With SevenNet-0 (machine-learned potential), we obtain for SiGe (Cm) (ε_biax = +1.2% in the (001) plane) an E(ε) − E(0) of 2.270 meV atom⁻¹ and an average in-plane stress (tensile positive) of 1.364 GPa. Calculations on In3Ga2AsSb4 (R3m) with PET-OMAD-S (machine-learned potential) yield a volume of 30.9 A^3/atom. With vdW-DF, we obtain for In₃GaP₄ (Cm) a theoretical min. direct gap of 0.729 eV. Measurements on In0.75Ga0.25P (P63mc) find a band gap of 1.6 eV (nanostructure, 10 K, photoluminescence assigned to band-to-band emission). With rigid-ion Morse (force field), we obtain for CaZnO₂ (R3̄m) a volume of 11.3 A^3/atom. With PET-MAD-S 1.6 (machine-learned potential), we obtain for ScInN2 (C2/m) a heat of formation of -1.06 eV per atom. With DFT (PBEsol), we obtain for Cu2ZnPbS4 (I-4) (remark: doubtful) a density of states N(E) averaged over approximately EF ± 0.2 eV of 0.249 states/eV per atom. With PBEsol+D3, we obtain for rock-salt AlN a volume of 8.2 A^3/atom. In experiments on AlN (P63mc), the volume is 10.43 Å³/atom (diffraction). Calculations on ScYAl₂O₆ (P4/mmm) with DFT (PBEsol) (remark: without LO-TO splitting) yield a highest phonon wavenumber at q = 0 (without LO–TO splitting) of 875 1/cm. With DFT (r2SCAN), we obtain for BaSrTi₂O₆ (P4/mmm) (-2.4% uniaxial strain parallel to [100]) a theoretical min. direct gap of 2.201 eV. As measured, BaSrTi2O6 (alloy, Pm-3m) has a smallest direct gap of 3.96 eV (film, optical transmittance). With DFT (PBEsol), we obtain for MgZnO₂ (P4/mmm) a relative energy vs. R3̄m ordering of -4.249 meV atom⁻¹. With SevenNet-0 (machine-learned potential), we obtain for TiGa₃N₄ (Pm3̄m) a polycrystalline shear modulus in the Voigt-Reuss-Hill approximation of 110.1 GPa, a Hill-averaged Young's modulus of 282.4 GPa, a stiffness matrix element C11 of 342.3 GPa, a stiffness matrix element C12 of 154.1 GPa, a stiffness matrix element C44 of 122.2 GPa and a ν_VRH of 0.283. Calculations on CsNa7Ni2O6 (C2/m) with PBE+U yield a heat of formation of -1.37 eV per atom. Calculations on Hg₆SSe₄Te (P3m1) with PET-OMat-S (machine-learned potential) yield a stiffness matrix element C44 of 12.30 GPa, a ν_VRH of 0.340, a polycrystalline P-wave velocity of 2.787 km s⁻¹, a shear sound speed (polycrystalline) of 1.372 km s⁻¹ and an elastic-constant Debye temperature TD of 145.7 K. With HSE06@PBE, we obtain for La₂O₃ (P6/mmm) (P321 starting geometry) a theoretical E_gap of 2.90 eV. In the lab, La2O3 (P-3m1) shows a band gap of 6.0 eV. With DFT (r2SCAN), we obtain for Cs₂SnGeI₆ (P4/m) (remark: doubtful: the gap is so narrow that the bands may be inverted) a reciprocal of the direction-averaged inverse hole effective mass of 0.048 m₀. Calculations on 6H-SiC (P63mc starting geometry (form 2)) with PET-OMat-S (machine-learned potential) yield a volume of 10.5 A^3/atom. When it is measured, the volume is 10.36 Å³/atom (6-layer polytype, diffraction). Calculations on Pd₃CoSe₂Te₂ (P3m1) (ε_biax = +1.2% in the (0001) plane) with DFT (PBE) yield a lattice constant a of 4.024 Å, a c of 11.18 Å, a density ρ of 8.380 g/cm3, an average nearest-neighbor distance of 2.662 Å, a minimum first-shell coordination distance d_min of Se of 2.562 Å and a longest center-to-vertex distance in the Se coordination polyhedron of 2.809 Å. With r2SCAN+rVV10, we obtain for HgAs₂O₆ (P3̄1m) (ε_biax = +2.25% in the (0001) plane) a lowest zone-center optical phonon frequency (negative if imaginary) of 103.6 1/cm. Calculations on GeSi₃O₈ (C2) (ε_biax = -0.8% in the (100) plane) with DFT (PBEsol) yield an E(ε) − E(0) of 0.515 meV atom⁻¹ and an average in-plane stress (tensile positive) of -0.329 GPa. Calculations on MgZn₃O₄ (Cm) (+2.4% biaxial strain in (100), no Poisson relaxation) with MACE-MPA-0 (machine-learned potential) yield an E(ε) − E(0) of 12.17 meV atom⁻¹ and an average in-plane stress (tensile positive) of 6.167 GPa. Calculations on TiTaO₄ (R3̄m) with DFT (PBEsol) yield a heat of formation of -2.77 eV per atom. With DFT (r2SCAN), we obtain for calcium-ferrite-type CaCo₂O₄ a lattice constant a of 8.780 Å, a b-axis lattice constant of 2.905 Å, a c of 10.26 Å, a density ρ of 5.630 g/cm3, an average nearest-neighbor distance of 1.971 Å and a closest interatomic contact involving cobalt of 1.896 Å. When CaCo2O4 (Pnma) is measured, a = 8.789, b = 2.901, c = 10.282 Å (powder X-ray diffraction, on the paper's own axes). With DFT (PBE), we obtain for Ag (C2/m) a volume of 17.8 A^3/atom. Experimentally, Ag (Fm-3m) has a volume of 17.05 Å³/atom (293 K, diffraction). With HSEsol, we obtain for monoclinic AlNbO₄ (C2/m) (ε_biax = -4.5% in the (001) plane) a theoretical min. direct gap of 5.380 eV.